DFT results

GaGeNi2O6 (R3, No. 146) / r2SCAN meta-GGA / lattice constant a: 4.936 Å / lattice constant c: 13.34 Å
chalcopyrite silver gallium sulfide (I-42d, No. 122), O(S) center, substituted fraction x = 1/16 / r2SCAN meta-GGA / lattice constant a: 5.724 Å / lattice constant c: 10.21 Å / mean distance from the doped site to its 4 nearest neighbours: 2.179 Å / change in volume per atom: -2.758 %
FePd5Sb (P4/mmm, No. 123) / GGA-PBEsol / lattice constant a: 3.911 Å / lattice constant c: 7.327 Å
D03 Fe3Ga, Ni(Ga) center, doped with 12.5% nickel / GGA-PBEsol / lattice constant a: 5.661 Å / mean distance from the doped site to its 8 nearest neighbours: 2.417 Å / change in volume per atom: -0.290 %
GeSb2Te4 (GST124) (R3m, No. 160) / r²SCAN+rVV10 / lattice constant a: 4.223 Å / lattice constant c: 42.87 Å
As2Ga6NP3 (P1, No. 1), S(P) center (site 1 of 3), substituted fraction x = 1/6 / r2SCAN meta-GGA / lattice constant a: 3.834 Å / lattice constant b: 6.577 Å / lattice constant c: 10.09 Å / mean distance from the doped site to its 4 nearest neighbours: 2.477 Å / change in volume per atom: 1.095 %
ScV4Al8 (I4/mmm) / r2SCAN meta-GGA / lattice constant a: 8.959 Å / lattice constant c: 5.208 Å
LiNi2Si (Fm-3m, No. 225) / r2SCAN meta-GGA / lattice constant a: 5.485 Å
As4La2Rh3V (C222, No. 21), Si(As) center (site 2 of 3), substituted fraction x = 1/12 / r2SCAN meta-GGA / lattice constant a: 6.135 Å / lattice constant b: 6.136 Å / lattice constant c: 10.01 Å / mean distance from the doped site to its 4 nearest neighbours: 2.396 Å / change in volume per atom: -0.576 %
AlCu5, (10-10) slab, ~8 Å slab cut parallel to the {11-20} planes of the hexagonal parent structure / GGA-PBEsol / lattice constant a: 4.165 Å / lattice constant b: 4.418 Å / mean distance to the nearest neighbour: 2.467 Å / height between the outermost atoms: 6.195 Å
B1 cadmium sulfide / GGA-PBEsol / lattice constant a: 5.397 Å [experiment: a = 5.464 Å (powder)]
Al2LaY (P4/mmm, No. 123), Ga(Al) center, substituted fraction x = 1/16 / r2SCAN meta-GGA / lattice constant a: 3.705 Å / lattice constant c: 7.413 Å / mean distance from the doped site to its 13 nearest neighbours: 3.368 Å / change in volume per atom: -0.149 %
CoCuPtTi (Pmmm, No. 47) / r2SCAN meta-GGA / lattice constant a: 3.514 Å / lattice constant b: 3.742 Å / lattice constant c: 3.920 Å
Ga3Al5P8 (R3m) / r2SCAN meta-GGA / lattice constant a: 3.868 Å / lattice constant c: 75.78 Å
Fe2MnPt (I4/mmm, No. 139) / GGA-PBEsol (remark: not the ground state) / lattice constant a: 3.584 Å / lattice constant c: 7.947 Å
InN (F-43m), Nb substituting for In, 1 in 16 / r2SCAN meta-GGA / lattice constant a: 5.008 Å / mean distance from the doped site to its 4 nearest neighbours: 1.970 Å / change in volume per atom: 0.507 %
ordered Ta0.5Nb0.5FeB (Amm2, No. 38), Cu(Fe) center (next to 1 B, 4 Fe, 1 Nb and 4 Ta), substituted fraction x = 1/10 / r2SCAN meta-GGA / lattice constant a: 3.076 Å / lattice constant b: 3.229 Å / lattice constant c: 13.89 Å / mean distance from the doped site to its 10 nearest neighbours: 2.637 Å / change in volume per atom: 0.036 %
Cu2GeO3 (Cc, No. 9) / HSE06 hybrid DFT / lattice constant a: 5.735 Å / lattice constant b: 10.55 Å / lattice constant c: 5.399 Å / density: 5.318 g/cm³ / mean distance to the nearest neighbour: 1.811 Å / β of the conventional cell: 108.8 °
HfSSe3Sn (P3m1, No. 156) / r²SCAN+D3(BJ) / lattice constant a: 3.750 Å / lattice constant c: 24.62 Å
AlAsGa2Se3 (Cm, No. 8) / HSE06 hybrid DFT / lattice constant a: 13.13 Å / lattice constant b: 3.898 Å / lattice constant c: 6.859 Å / density: 4.581 g/cm³ / mean distance to the nearest neighbour: 2.391 Å / β of the conventional cell: 98.85 °
IrRbTe2 (R-3m, No. 166), Co(Ir) center, substituted fraction x = 1/7 / r2SCAN meta-GGA / lattice constant a: 4.113 Å / lattice constant c: 24.00 Å / mean distance from the doped site to its 6 nearest neighbours: 2.642 Å / change in volume per atom: -0.758 %
BaPtGe3 (I4mm), Pd substituting for Pt, 1 in 5 / r2SCAN meta-GGA / lattice constant a: 4.594 Å / lattice constant c: 10.28 Å / mean distance from the doped site to its 5 nearest neighbours: 2.565 Å / change in volume per atom: 0.144 %
ordered Mg0.25Zn0.75La (Pmmm, No. 47), Ca(La) center (next to 6 La, 2 Mg and 6 Zn), substituted fraction x = 1/16 / r2SCAN meta-GGA / lattice constant a: 3.802 Å / lattice constant b: 5.369 Å / lattice constant c: 10.74 Å / mean distance from the doped site to its 14 nearest neighbours: 3.491 Å / change in volume per atom: -0.462 %
PdSi2Zr2 (P4/mbm, No. 127) / r2SCAN meta-GGA / lattice constant a: 6.460 Å / lattice constant c: 4.058 Å
LuRhSn (P31m, No. 157), Pt(Rh) center (next to 6 Lu and 3 Sn), substituted fraction x = 1/9 / r2SCAN meta-GGA / lattice constant a: 7.571 Å / lattice constant c: 3.638 Å / mean distance from the doped site to its 9 nearest neighbours: 2.919 Å / change in volume per atom: 0.235 %
AuInSn (Cm), Cd substituting for In (site 2 of 4), 1 in 12 / GGA-PBEsol / lattice constant a: 8.039 Å / lattice constant b: 4.637 Å / lattice constant c: 15.67 Å / mean distance from the doped site to its 4 nearest neighbours: 2.884 Å / change in volume per atom: -0.245 %
AgBC4N4 (silver tetracyanoborate) (P-43m, No. 215) / HSE06 hybrid DFT / lattice constant a: 5.787 Å [experiment: a = 5.732 Å (single crystal, single-crystal X-ray diffraction)]
BiSiTe3, free-standing 2D crystal / r2SCAN meta-GGA / lattice constant a: 7.333 Å / height between the outermost atoms: 3.976 Å
Ge2TeS2 (Cc) / HSE06 hybrid DFT / lattice constant a: 9.438 Å / lattice constant b: 14.82 Å / lattice constant c: 6.872 Å
Ge2N4Si (P2_1/m, No. 11), B(Ge) center (site 2 of 2), substituted fraction x = 1/8 / r2SCAN meta-GGA / lattice constant a: 7.780 Å / lattice constant b: 2.976 Å / lattice constant c: 7.825 Å / mean distance from the doped site to its 4 nearest neighbours: 1.616 Å / change in volume per atom: -3.686 %
La3Ir2 (R-3), Sr substituting for La (10-fold site), 11.1% Sr / r2SCAN meta-GGA / lattice constant a: 9.006 Å / lattice constant c: 17.28 Å / mean distance from the doped site to its 10 nearest neighbours: 3.344 Å / change in volume per atom: 0.731 %
AlFe3Ga (R-3m, No. 166), Cd(Al) center, doped with 25% cadmium / GGA-PBEsol / lattice constant a: 4.988 Å / lattice constant c: 18.23 Å / mean distance from the doped site to its 9 nearest neighbours: 2.737 Å / change in volume per atom: 1.344 %